Simulation summary

A nanosheet of ordered In0.5Ga0.5Te was studied in PBEsol (remark: doubtful), where its electron effective mass m* equals 0.12 m_0. Within rSCAN, SbGa4PAs4 (space group Cm) is found to have a calculated bandgap of 0.43 eV. Nb3WO8 (space group Cmmm, no. 65) ((100)-plane biaxial strain: +1.5%) was studied in r2SCAN, where its density of states N(E) averaged over approximately EF ± 0.4 eV equals 0.416 states/eV per atom and its average in-plane stress (σxx + σyy)/2 (tensile > 0) equals 8.453 GPa. SnGe (space group F-43m) was studied in PBE (remark: doubtful), where its density of states N(E) averaged over approximately EF ± 0.2 eV equals 0.055 states/eV per atom. Cs2WI6 (space group Fm-3m) was studied in r2SCAN (remark: without LO-TO splitting), where its maximum zone-center phonon frequency (no LO-TO splitting) equals 156 cm-1. Within PBEsol, ZrMoSi4 (space group P2, no. 3) ((010)-plane biaxial strain: +1.6%) is found to have a density of states N(E) averaged over approximately EF ± 0.4 eV of 0.289 states/eV per atom, a strain-induced change in total energy of 8.413 meV per atom and an average in-plane stress (σxx + σyy)/2 (tensile > 0) of 5.670 GPa. ordered Sn0.3125Ge0.6875 (space group P3m1, no. 156) was studied in LDA, where its cell volume per atom equals 25.2 Å^3/atom. VO2(B) (space group C2/m, no. 12) (shear strain of +3.6% between the [010] and [001] directions) was studied in PBEsol, where its magnetization M equals 0.33 μB per atom. Experiment gives unstrained Co0.5Pd0.5 (alloy, Fm-3m) an ordered moment of 1.97 μB (for Co, magnetic diffuse neutron scattering). CoPd (space group R-3m, no. 166) (uniaxial [0001] strain of -1%) was studied in PBE, where its density of states N(E) averaged over approximately EF ± 0.2 eV equals 1.065 states/eV per atom, its average vF equals 3.618 10⁵ m/s, its spin polarisation near the Fermi level equals -74.50 % and its maximum local spin moment equals 1.962 μ_B. Experimentally, Nb0.5Ta0.5 (alloy, Im-3m) has a Debye temperature of 239 K (calorimetric, T³ term of normal-state heat capacity). ordered Nb0.5Ta0.5 (space group Pm-3m, no. 221) was studied in PET-OMat-S (machine-learned potential), where its aggregate compressional wave velocity VP equals 4.021 km/s, its transverse wave speed cT in a polycrystalline solid equals 1.209 km/s and its Debye temperature (elastic) equals 155.7 K. Within r2SCAN, LiAsWO6 (space group Imma, no. 74) is found to have a harmonic mean of the directional hole effective masses of 1.150 m_0. Within PBEsol, ordered Sn0.5Si0.5O2 (space group F-43m, no. 216) (using the TiSiO4 cell parameters) is found to have a frequency of the lowest Γ-point optical mode (negative values denote imaginary frequencies) of -213.7 cm-1 and an ε∞ (isotropic average) of 2.151. Measurements on GaN (hexagonal, P63mc) find a density of 6.1 g/cm³ (293 K). Within PBE+D3(BJ), rock-salt GaN is found to have a ρ of 7.301 g cm⁻³, an average nearest-neighbour interatomic distance of 2.120 Å, an a-axis length of 4.239 Å and a shortest distance between gallium and a neighbouring atom of 2.120 Å. Within r²SCAN+D3(BJ), TiV2NbO8 (space group Cmmm) (+2.4% biaxial strain in the (100) plane) is found to have a magnetization M of 0.25 μB per atom. Within PBEsol, In2AlN3 (space group Cmc21, no. 36) (uniaxial [010] strain of -3%) is found to have a calculated bandgap of 0.89 eV. Within EAM (force field), CoPdCu (space group P-3m1, no. 164) is found to have an elastic constant C44 of 41.38 GPa, a νH of 0.361, an aggregate compressional wave velocity VP of 4.693 km/s, a transverse wave speed cT in a polycrystalline solid of 2.191 km/s and a Debye temperature (elastic) of 313.7 K. Co2AgF6 (space group P42/mnm, no. 136) was studied in PBE+U, where its formation energy equals -2.04 eV atom⁻¹. ZrSi3O8 (space group C222, no. 21) was studied in WC (remark: doubtful), where its electron effective mass m* equals 2.20 m_0. Within PW91, Ge2SiC (space group Pmm2, no. 25) (at a pressure of 5 GPa) is found to have a calculated bandgap of 0.00 eV. Experimentally, Ca2ZnN2 (I4/mmm) has a = 3.583, c = 12.658 Å. Ca2ZnN2 (space group I4/mmm, no. 139) was studied in PBEsol, where its a-axis length equals 3.550 Å, its unit-cell edge length c equals 12.46 Å, its ρ equals 3.670 g cm⁻³, its average nearest-neighbour interatomic distance equals 2.044 Å, its minimum first-shell distance around Ca equals 2.376 Å and its distance from Ca to its farthest first-shell neighbor equals 2.519 Å. Al3B5N8 (space group Pmm2, no. 25) (at a pressure of 1 GPa) was studied in rev-vdW-DF2, where its electron effective mass m* equals 0.70 m_0. In experiments on unstrained RuGe0.5Si0.5 (alloy, P213), the band gap is 0.2 eV (electrical transport). ordered RuGe0.5Si0.5 (space group P21, no. 4) ([010] axis strained by +1.6%, remaining dimensions unchanged) was studied in HSE06@PBE (remark: doubtful: the step to a band edge, which was taken from another method's bands, may not hold here), where its calculated smallest valence-to-conduction band gap at the same k-point equals 0.327 eV. Mg2SnSiN4 (space group I-4, no. 82) was studied in TPSS, where its harmonic mean of the directional hole effective masses equals 1.066 m_0. 4H-SiC (input structure: variant 1 in space group P63mc) was studied in PET-OMAD-S (machine-learned potential), where its energy relative to the R3m phase equals 0.27 meV per atom.